As measured, unstrained Li2O (Fm-3m) has an electronic permittivity of 2.68 (infrared reflectivity). As measured, unstrained Li2O (cubic, Fm-3m) has a refractive index of 1.644 (at 589 nm, 298 K). Li2O (dilithium oxide) [Pnma] (-1% uniaxial strain along [010]) was studied in PBEsol, where its lowest optical phonon frequency at Γ (imaginary shown as negative) equals 159.5 cm^-1, its mean electronic dielectric constant ε∞ equals 3.094 and its zero-frequency electronic refractive index (directional average) equals 1.759.
Within LDA, BaAlSn [P-6m2] is found to have a volume per atom of 30 Å3/atom.
the Mo-Co compound MoCo5 [P-62m] was studied in PBEsol (remark: without LO-TO splitting), where its highest Γ-point phonon frequency equals 299 cm^-1.
Within r²SCAN, Cu2ZnSiO4 [C2/m] is found to have a lowest optical phonon frequency at Γ (imaginary shown as negative) of 115.8 cm^-1, an average lattice thermal conductivity at room temperature of 15.19 W m⁻¹ K⁻¹ and an average κL at room temperature (isotopically pure) of 15.51 W m⁻¹ K⁻¹.